{"compound": "SrTa2O6", "space_group": "P4/mmm", "system": "neutral Ta vacancy, 36-atom cell", "method": "DSH", "remark": "doubtful", "theoretical maximum bandgap in the neighbourhood of the Fermi energy [eV]": 4.074, "lab value": "undoped SrTa2O6 (Pnma): band gap = 4.4 eV (powder, diffuse-reflection absorption spectroscopy)"}